Ca5Si3 (space group No. 140) by PET-OMat-S (machine-learned potential) => formation energy -0.49 eV atom⁻¹ [experiment: formation enthalpy -442.4 kJ/mol (powder, 298 K, Knudsen effusion mass spectrometry and microbalance)]
PbGeO2 (space group No. 36) by PBEsol (remark: without LO-TO splitting) => highest optical phonon frequency at Γ 594 cm⁻¹
gadolinium copper oxide (Gd2CuO4) (space group No. 139), on the lattice of Pr2CuO4 by PBEsol (remark: doubtful) => density of electronic states g(E) within roughly 0.2 eV on either side of the Fermi level 0.126 states/eV per atom, spin polarisation in the vicinity of the Fermi level 20.82 %
Zr5C3Si2 (space group R-3m) by LDA => VRH shear modulus G 120.5 GPa, aggregate Young's modulus Y (VRH) 295.1 GPa, C11 323.4 GPa, C12 92.99 GPa, C13 115.4 GPa, C33 312.3 GPa
Ti3SSe5, sheet by GFN1-xTB (tight binding) => density of electronic states g(E) within roughly 0.2 eV on either side of the Fermi level 0.479 states/eV per atom
anatase-type zirconium(IV) oxide (space group No. 141), +2% biaxial strain in the (001) plane by B3LYP => calculated VBM–CBM gap 5.62 eV [experiment: ZrO2 (phase not stated): band gap 5.8 eV (gate oxide)]
CdZnHg2Te4 (space group No. 111), +3% uniaxial strain along [001] by CHGNet 0.3.0 (machine-learned potential) => V/N 35.0 Å³ per atom
La2In (space group P63/mmc) by PBE => density of electronic states g(E) within roughly 0.2 eV on either side of the Fermi level 1.471 states/eV per atom
Nb3Mo3PtAl (space group Pmm2) by PET-MAD-S 1.6 (machine-learned potential) => bulk modulus 188 GPa
Ga2TeSe (space group No. 187), -2.4% biaxial strain in the (0001) plane by SCAN => calculated VBM–CBM gap 0.79 eV [experiment: GaTe0.5Se0.5 (alloy, monoclinic, C2/m): band gap 1.8 eV (nanostructure, photoluminescence)]
Ca4PSbO (space group No. 107), -0.8% biaxial strain in the (001) plane by HSE06@PBE => calculated lowest direct band-gap energy E_dir 2.158 eV
InGa2N3 (space group No. 156) by PBEsol => calculated lowest direct band-gap energy E_dir 0.300 eV
WMoO6, 2D slab by r2SCAN (remark: doubtful) => electron affinity 7.57 eV
Ni7Zn3Ga4 (space group R3) by PBE => total magnetic moment per atom 0.00 μB/atom
CuPt-ordered In2PAs (space group No. 160), +1% biaxial strain in the (0001) plane by PBEsol (remark: doubtful: the gap is so narrow that the bands may be crossed or inverted) => calculated lowest direct band-gap energy E_dir 0.042 eV
CuSbH4 (space group No. 65) by LDA => V/N 10.1 Å³ per atom
Sn3GeO8 (space group No. 121), +2.4% biaxial strain in the (001) plane by PBEsol => V/N 11.2 Å³ per atom
In4NPAs2 (space group P-42m) by GFN1-xTB (tight binding) => C11 78.12 GPa, C12 52.51 GPa, C13 50.41 GPa, C33 77.80 GPa, C44 -7.84 GPa
hexagonal lanthanum sesquioxide by r2SCAN => crystal density 6.606 g cm⁻³, mean NN distance 2.435 angstrom, length of lattice vector a 3.931 angstrom, lattice constant c 6.120 angstrom, average La-site bond length (7 nearest neighbors) 2.530 angstrom [experiment: density 6.48 g/cm³ (hexagonal, X-ray cell dimensions), a = 3.94, c = 6.14 Å (D5_2 type)]
ZnCdTa2O7 (space group No. 74) by r2SCAN => hole effective mass mh* harmonically averaged over directions 1.545 m_e
Mg2SnSiO6 (space group R3) by MACE-MPA-0 (machine-learned potential) => VRH shear modulus G 84.70 GPa, aggregate Young's modulus Y (VRH) 214.9 GPa, C11 322.9 GPa, C12 125.0 GPa, C13 66.61 GPa, C33 253.7 GPa
ScGaAl4N6 (space group No. 8), on the lattice of ScInAl4N6 by PBE0 => calculated lowest direct band-gap energy E_dir 5.234 eV
TiTaC2 (space group No. 166) by PBEsol => V/N 10.4 Å³ per atom
Ge2Y2O5 (space group No. 164) by LDA => electron effective mass m* 0.40 m_e